Computed values

DFT (PBEsol) predicts that alpha-tungsten disilicide ((001) biaxial strain, ε∥ = -1.5%, ε⊥ = 0) (remark: without LO-TO splitting) has an ω_max(Γ) of 451 cm⁻¹. When WSi2 (I4/mmm) is measured, the highest zone-centre phonon is 450 cm⁻¹ (film, Raman scattering).